LDA (VWN) predicts that CuSnO$_2$ (I4mm, #107) (remark: doubtful) has a largest on-site spin moment of 0.000 μ_B.
LDA gives WGeO4 (P4/mmm) a heat of formation of -1.91 eV per atom.
PBE+D3(BJ) predicts that SbTeI (P2$_1$/c, #14) has a volume per atom of 36.3 Å³/atom. Experimentally, SbTeI (C2/m) has a volume of 34.63 Å³/atom (diffraction).
r²SCAN predicts that Al$_4$P$_2$AsSb (P$\bar{4}$2m, #111) (remark: without LO-TO splitting) has a highest-frequency Γ mode without LO–TO splitting of 409 cm-1.
PBE+D3(BJ) gives InVTe4 (P-6m2) (spins alternating (0001) planes) a total magnetic moment per atom of 0.00 μ_B/atom.
PBE gives paraelectric LiNbO$_3$ (R$\bar{3}$c, #167) a heat of formation of -2.56 eV per atom. Experimentally, LiNbO3 (rhombohedral, R3c) has a formation enthalpy of -1342 kJ/mol (powder, 298 K, oxide melt solution calorimetry with thermochemical cycle).
MACE-MPA-0 (machine-learned potential) predicts that CuPtS$_2$ (P$\bar{3}$m1, #164) (remark: without LO-TO splitting) has a highest-frequency Γ mode without LO–TO splitting of 238 cm-1.
PET-OMat-S (machine-learned potential) gives KEuPd$_5$Ag$_5$ (Cmm2, #35) a frequency of the lowest Γ-point optical mode (negative values denote imaginary frequencies) of 33.58 cm-1.
PBEsol gives Rb$_2$CaHfSe$_4$ (C2/m, #12) (+1.2% uniaxial strain along [100]) a cell parameter a of 15.97 Å, a length of lattice vector b of 4.028 Å, a c-axis lattice parameter of 7.201 Å, a crystal density of 5.139 g/cm3, an average nearest-neighbor distance ⟨d$_{NN}$⟩ of 2.877 Å and a shortest center-to-vertex distance in the Rb coordination polyhedron of 3.350 Å.
PBEsol gives Mn2P2O7 (P21/c) (remark: not the ground state) a largest on-site spin moment of 4.392 μ_B.
MACE-MPA-0 (machine-learned potential) predicts that LaTiSi (I4$_1$md, #109) has a Hill shear modulus of 23.26 GPa, a Hill-averaged Young's modulus of 63.02 GPa, an elastic stiffness coefficient c$_{11}$ of 83.48 GPa, an elastic stiffness coefficient c$_{12}$ of 61.78 GPa, an elastic stiffness coefficient c$_{13}$ of 64.18 GPa and an elastic stiffness coefficient c$_{33}$ of 111.7 GPa.
AM05 gives alpha-Ta2C (P-3m1) (remark: doubtful: it includes the strain energy of another functional's geometry) a heat of formation of -0.68 eV per atom. In experiments on it, the formation enthalpy is -47.2 kcal/mol (298 K).
PBEsol predicts that Hf4AuAgAl6 (C2/m) (-1% biaxial strain in the (001) plane) has an elastic strain energy of 3.257 meV/atom and an average of the two in-plane principal stresses (tension taken as positive) of -3.006 GPa.
PBE gives CdCoO2 (Pmc21) (spins ferromagnetic) a density of electronic states g(E) within roughly 0.4 eV on either side of the Fermi level of 0.392 states/eV per atom, a DOS spin polarization near E$_F$ of -82.34 % and a largest on-site spin moment of 2.530 μ_B.
PBE gives TiTa2V5C4 (P3m1) (-3% biaxial strain in the (0001) plane) a calculated electronic band gap of 0.00 eV.
PBE+U predicts that SrV2F10 (C2) has a volume per atom of 17.7 Å³/atom.
PBE gives MoPt$_2$Si$_3$ (Pmc2$_1$, #26) (-1.5% uniaxial strain along [001]) a largest Si–ligand distance in the first coordination shell of 2.713 Å and an average strain perpendicular to the loading direction of 0.386 %.
PBEsol gives Ta2IrCo5 (Amm2) (-3.6% biaxial strain in the (010) plane) a density of electronic states g(E) within roughly 0.2 eV on either side of the Fermi level of 0.961 states/eV per atom, an elastic strain energy of 52.64 meV/atom and an average of the two in-plane principal stresses (tension taken as positive) of -18.45 GPa.
PBEsol gives KSrCO$_3$F (P$\bar{6}$m2, #187) (-1% biaxial strain in the (0001) plane) (remark: doubtful) a hole conductivity effective mass (directional harmonic mean) of 1.624 mₑ.
PBEsol predicts that TiO$_2$ (P4$_2$/nmc, #137) (on the lattice of HfO2) has a frequency of the lowest Γ-point optical mode (negative values denote imaginary frequencies) of -124.0 cm-1, an average high-frequency dielectric constant of 8.716, a mean long-wavelength refractive index of 2.952 and an optical birefringence (extraordinary minus ordinary) of -0.582. As measured, unstrained TiO2 (phase not stated) has a refractive index of 2.7 (in the visible). As measured, unstrained TiO2 (rutile, P42/mnm) has an electronic permittivity of 7 (single crystal, direction not clearly stated) and a size of the birefringence of 0.287 (at 589 nm).
PBE predicts that rutile HfO$_2$ has a Hill shear modulus of 106.4 GPa, a Hill-averaged Young's modulus of 274.3 GPa, an elastic stiffness coefficient c$_{11}$ of 269.2 GPa, an elastic stiffness coefficient c$_{12}$ of 189.8 GPa and an elastic stiffness coefficient c$_{13}$ of 146.1 GPa. As measured, HfO2 (P21/c) has a shear modulus of 109.2 GPa (powder, sonic resonance at room temperature). As measured, HfO2 (monoclinic, P21/c) has a Young's modulus of 240 GPa (298 K).
HSE06@PBE gives SbNbO$_4$ (Pna2$_1$, #33) a calculated electronic band gap of 4.07 eV. Experimentally, it has a band gap of 3.1 eV (powder, diffuse reflectance).
PBE+D3(BJ) predicts that alpha-ZrNCl (Pmmn, #59) has a crystal density of 3.984 g/cm3, an average nearest-neighbor distance ⟨d$_{NN}$⟩ of 2.296 Å, a cell parameter a of 3.529 Å, a length of lattice vector b of 4.124 Å, a c-axis lattice parameter of 8.059 Å and an average Cl-site bond length (2 nearest neighbors) of 2.608 Å.
PBE+D3(BJ) gives SnMgO$_2$ (P4mm, #99) a heat of formation of -1.81 eV per atom.
PBE gives ordered Ta$_{0.25}$Nb$_{0.75}$Co$_2$ (R3m, #160) (+1.6% uniaxial strain along [0001]) a calculated electronic band gap of 0.00 eV.
PBE predicts that Sn3Pb3Si2 (P3m1) has a heat of formation of 0.30 eV per atom.
PBE gives TaMo$_3$N$_4$ (R$\bar{3}$m, #166) a cell parameter a of 3.090 Å, a c-axis lattice parameter of 30.13 Å, a crystal density of 10.50 g/cm3, an average nearest-neighbor distance ⟨d$_{NN}$⟩ of 2.174 Å, a shortest center-to-vertex distance in the Mo coordination polyhedron of 2.177 Å and a largest Mo–ligand distance in the first coordination shell of 2.202 Å.
PBE predicts that YAsGa$_4$Al$_2$N$_8$ (I$\bar{4}$m2, #119) has a heat of formation of -0.48 eV per atom.
PBEsol gives Pb$_2$HfTiO$_6$ (Fm$\bar{3}$m, #225) a hole conductivity effective mass (directional harmonic mean) of 0.438 mₑ, a Hill shear modulus of 63.98 GPa, a Hill-averaged Young's modulus of 171.9 GPa, an elastic stiffness coefficient c$_{11}$ of 328.6 GPa and an elastic stiffness coefficient c$_{12}$ of 111.1 GPa.
r²SCAN gives NbW$_3$Mo$_2$ (Amm2, #38) (+0.75% uniaxial strain along [010]) a density of electronic states g(E) within roughly 0.2 eV on either side of the Fermi level of 0.412 states/eV per atom, an elastic strain energy of 0.865 meV/atom and a uniaxial stress (tension positive) of 2.507 GPa.
PBE+D3(BJ) gives HfPtS4 (P2/m) (-4.5% uniaxial strain along [001]) a cell parameter a of 5.707 Å, a length of lattice vector b of 3.618 Å, a c-axis lattice parameter of 5.598 Å, a crystal density of 7.231 g/cm3, an average nearest-neighbor distance ⟨d$_{NN}$⟩ of 2.437 Å and a shortest center-to-vertex distance in the Pt coordination polyhedron of 2.419 Å.
LDA gives Na₂TiMoO₆ (R3) (-3% biaxial strain in the (0001) plane) an elastic strain energy of 19.07 meV/atom and an average of the two in-plane principal stresses (tension taken as positive) of -9.713 GPa.